First-principles data

formula, symmetry, functional, remark, calculated bandgap [eV], experiment
rhombohedral Ba₃TiRuO₆, #167, PBEsol, -, 1.17, -
Ba4Sn3SbO12, Im-3m, PBEsol, -, 0.00, -
trigonal Ge₄SbTe₄, #156, HSE06, -, 0.38, -
rhombohedral Tm₄S₃, #166, PBEsol, 4f levels left out, 0.00, -
trigonal CdGe₂As₂Cl₂, #164, r2SCANh, -, 1.77, -
monoclinic Y₂Ti₂O₇, #4, HSE06, -, 4.73, -
tetragonal BeCdSn₂P₄, #82, r²SCAN, -, 1.17, -
monoclinic NbTeOF₇, #8, r2SCAN+rVV10, -, 4.68, -
α-AlH₃, -, GW (G0W0@r2SCAN), -, 4.87, "optical gap = 3.72 eV (powder, UV-vis diffuse reflectance absorption edge)"
Mg2TiO3, P-1, HSE06, -, 1.68, -
cubic Sr₆Sn₂NH, #225, HSE06, -, 0.54, -
orthorhombic Rb₂CuTaTe₄, #70, DD-RSH-CAM with spin-orbit coupling, -, 1.96, -
tetragonal NaCuIn₂Te₄, #121, r²SCAN, -, 0.37, -
monoclinic Tl₄In₈Sn₃Te₁₉, #5, r2SCAN+rVV10, -, 0.71, -
MgPdF6, P312, r²SCAN, -, 2.31, -
Tl3PbZrTe4I, P41, HSE06, -, 1.22, -